Crystal & Space group & Case & experimental value & Functional & Remark & Result \\
\hline
CaTlO$_6$I & No. 149 & constrained to the BaTlO$_6$I lattice & - & PBEsol+D3 & - & computed band-gap energy 0.84 eV \\
Mg$_2$SiTe$_3$Se & No. 8 & - & - & r2SCAN & doubtful & hole conductivity effective mass (directional harmonic mean) 0.815 m0 \\
Cu$_2$ZnSnS$_4$ & No. 121 & +1.5% axial strain in the [100] direction & unstrained Cu2ZnSnS4 (I-4): volume 20.02 Å³/atom (293 K, diffraction) & PBEsol & - & volume per atom 19.5 Å³/atom \\
Ga2AlPSb2 & Imm2 & - & - & PET-OMAD-S (machine-learned potential) & - & incompressibility 58 GPa \\
rock-salt ZrC & Fm-3m & +1% uniaxial strain along [111] & unstrained ZrC (Fm-3m): zone-centre TO phonon 13 THz (zone-centre optical mode, TO and LO not distinguished) & r2SCAN & without LO-TO splitting & maximum zone-center phonon frequency (no LO-TO splitting) 407 1/cm \\
CsRb2At3 & P-3m1 & - & - & LDA (VWN) & - & conduction-band effective mass 0.27 m0 \\
W$_3$Zn$_2$CdAl$_6$ & No. 69 & - & - & PBEsol & - & lowest zone-centre optic mode frequency (negative when imaginary) 69.66 1/cm \\
Ba$_2$CuZnGe$_2$ & No. 187 & - & - & HSE06 & doubtful: it includes the strain energy of another functional's geometry & formation energy from the elements -0.46 eV per atom \\
MoAg$_3$ & No. 47 & - & - & LDA (VWN) & doubtful & Fermi-surface average of v$_F$ 3.389 10⁵ m/s \\
Li2GaRhO4 & P2/m & on the lattice of Li2InRhO4 & - & DD-r2SCANH & - & computed band-gap energy 4.01 eV \\
ScPd$_2$Mg$_2$ & No. 164 & - & - & PET-OMAD-S (machine-learned potential) & - & Hill shear modulus 29.81 GPa; VRH-averaged elastic modulus E 79.55 GPa; elastic constant C$_{11}$ 122.5 GPa; elastic constant C$_{12}$ 65.80 GPa; elastic constant C$_{13}$ 56.27 GPa; elastic constant C$_{33}$ 118.8 GPa \\
B3 BeS & - & (001) biaxial strain, ε = +1.5% & unstrained BeS (F-43m): band gap 5.5 eV & HSE06 & - & computed band-gap energy 3.97 eV \\
Na$_2$GeMoN$_4$ & No. 82 & - & - & M06 & - & computed smallest direct gap 3.970 eV \\
HfCdNAs & No. 166 & - & - & PET-OMat-S (machine-learned potential) & - & volume per atom 18.4 Å³/atom \\
YZn$_6$Sb & No. 123 & - & - & MACE-MPA-0 (machine-learned potential) & - & formation energy from the elements -0.04 eV per atom \\
NiCu$_2$Zn & No. 225 & - & - & HSE06 & - & computed band-gap energy 0.00 eV \\